Calculations on Ti2CoCu [Pm] with TPSS yield a calculated band gap E_g of 0.00 eV. Calculations on cubic spinel CdIn2O4 with MACE-MPA-0 (machine-learned potential) (remark: without LO-TO splitting) yield a highest Γ-point phonon frequency of 571 cm^-1. With DFT-PBEsol, we obtain for ScTaO4 [C2/c] a formation enthalpy of -3.23 eV per atom. With PET-MAD-S 1.6+D3(BJ) (machine-learned potential), we obtain for In3Al4P5As2 [Cm] a B_0 of 72 GPa. Calculations on LiFeP [P4/nmm] (+3% strain along the [001] axis, no transverse cell relaxation) with DFT (r2SCAN) (remark: doubtful) yield a strain energy of 3.973 meV/atom. Calculations on Sr3ZrOsO7 [I4mm] with SevenNet-0 (machine-learned potential) (remark: without LO-TO splitting) yield a highest Γ-point phonon frequency of 676 cm^-1. Calculations on InAlO3 [P63/mmc] with GW (G0W0@PBE) yield a calculated band gap E_g of 3.79 eV. With DFT (r2SCAN), we obtain for Zn4SSe3 [Cm] (Cm atomic arrangement with 46% mixed pairs) an energy relative to the Cm ordering with 42% unlike pairs of -0.726 meV/atom. With rev-vdW-DF2, we obtain for MnBi2Se2Te2 [R3m] ((0001)-plane biaxial strain: +2%) a cell parameter a of 4.279 Å, a length of lattice vector c of 38.70 Å, a density of 7.192 g/cc, an average nearest-neighbor distance of 2.907 Å, a minimum first-shell distance around Te of 2.941 Å and a maximum distance from Te to its first-shell neighbors of 3.261 Å. Calculations on GaAlO3 [R3m] with DFT-PBEsol yield a reciprocal of the direction-averaged inverse hole effective mass of 0.800 m_0. With PBE+D4, we obtain for Cd2SSe [P3m1] ((0001)-plane biaxial strain: +0.75%) a mean atomic volume of 27.2 Å3/atom. With DFT (LDA), we obtain for NiGaZn2 [P4/mmm] a density of states within about 0.2 eV of the Fermi energy of 0.345 states/eV per atom and a ⟨v_F⟩ of 7.933 10⁵ m/s. With vdW-DF2, we obtain for PbGe7 [P3m1] a formation enthalpy of 0.10 eV per atom. With HSEsol, we obtain for AlB5P6 [Pm] a calculated minimum direct band gap of 1.222 eV. Calculations on Fe4Co3Pt [Cmmm] with MACE-MPA-0 (machine-learned potential) yield a mean atomic volume of 12.3 Å3/atom. Calculations on Pb2LaPS6 [C2/m] with DFT-PBE (remark: doubtful: the average over energy may be far from the value at the Fermi level itself, and can even change the other way) yield a density of states within about 0.2 eV of the Fermi energy of 0.189 states/eV per atom. Calculations on TiSi2O6 [C222] with DFT (LDA) yield a calculated band gap E_g of 4.34 eV. With MACE-MPA-0 (machine-learned potential), we obtain for TaZrSi2 [Pmc21] a B_0 of 173 GPa. Calculations on diopside (CaMgSi2O6) ((001)-plane biaxial strain: -2%) with rigid-ion Morse (force field) yield a strain energy of 5.775 meV/atom and a direction-averaged in-plane stress σ_ip (positive for tension) of -4.392 GPa. With PBE+D3(BJ), we obtain for Ti2P2As3I3 [Cm] a minimum first-shell distance around As of 2.244 Å and a maximum distance from As to its first-shell neighbors of 2.837 Å. Calculations on TaVO5 [Cmcm] (under 6 GPa pressure) with PET-OMAD-S (machine-learned potential) yield a mean atomic volume of 14.5 Å3/atom. Experimentally, TaVO5 (Pnma) at ambient pressure has a volume of 16.19 Å³/atom (diffraction). With DFT-PBE, we obtain for Al5P2As2Sb [I-4m2] a formation enthalpy of -0.44 eV per atom. Calculations on SrTi2SnS6 [P4/mmm] (under 4 GPa pressure) with vdW-DF yield a density of states within about 0.2 eV of the Fermi energy of 0.283 states/eV per atom. Calculations on rhombohedral Cr2S3 [R-3] with PET-OMat-S (machine-learned potential) (remark: not the ground state) yield a formation enthalpy of -0.71 eV per atom. In experiments on Cr2S3 (phase not stated), the formation enthalpy is -432.3 kJ/mol, or -0.8961 eV/atom (298.15 K).